compound	symmetry	case	theory	remark	result	expt.
monoclinic In2GaAlO6	Cm, No. 8	+2.4% [100] uniaxial strain	GGA-PBE	-	longest In–X distance (X = first-shell neighbor) 2.282 Å; mean strain normal to the load axis -0.735 %	-
cubic ordered ZnTe0.25Se0.75	P-43m, No. 215	-	GGA-PBEsol	-	mh* (harmonic average over directions) 0.196 m_e; Hill shear modulus 27.52 GPa; isotropic Young's modulus in the Voigt–Reuss–Hill (VRH) scheme 71.75 GPa; elastic constant C11 84.23 GPa; elastic constant C12 49.22 GPa	-
Cd3MgZn2O6	P31m	+0.5% uniaxial strain along [11-20]	DFT-LDA	-	computed smallest valence-to-conduction band gap at the same k-point 0.271 eV	-
In3GaAs3Bi	Amm2	-	r²SCAN+D3(BJ)-ATM	-	bulk elastic modulus 53 GPa	-
tetragonal CoNiGeSi	P4mm, No. 99	(100)-plane biaxial strain: +3%	PET-OMat-S (machine-learned potential)	-	V/N 12 A^3/atom	-
rhombohedral ordered InSe0.5S0.5	R3m, No. 160	+1.5% biaxial (0001) strain at constant perpendicular cell length	optB88-vdW	without LO-TO splitting	maximum zone-center phonon frequency (no LO-TO splitting) 247 cm⁻¹	-
orthorhombic In3GaAsSb3	Pmm2, No. 25	under +3.6% shear between [100] and [010]	PW91	-	strain energy 1.990 meV/atom; shear stress σs 0.540 GPa	-
orthorhombic In3PAs2	Pmm2, No. 25	(001)-plane biaxial strain: -2%	HSE	-	computed smallest valence-to-conduction band gap at the same k-point 0.687 eV	unstrained In3PAs2 (alloy, F-43m): band gap 0.7 eV (0 K, transmission edge and photoluminescence)
chalcopyrite copper gallium telluride	-	(001)-plane biaxial strain: -1.6%	PET-OMAD-S (machine-learned potential)	-	lowest zone-centre optic mode frequency (negative when imaginary) 51.69 cm⁻¹	-
trigonal Li2AuCl3	P-3m1, No. 164	-	GGA-PBEsol	-	CBM effective mass 0.46 m_e	-
rhombohedral TiW4	R-3m, No. 166	-	GGA-PBE	-	V/N 16 A^3/atom	-
trigonal ordered Si0.5Ge0.5	P3m1, No. 156	under 4 GPa	GLLB-SC	-	mh* (harmonic average over directions) 0.185 m_e	-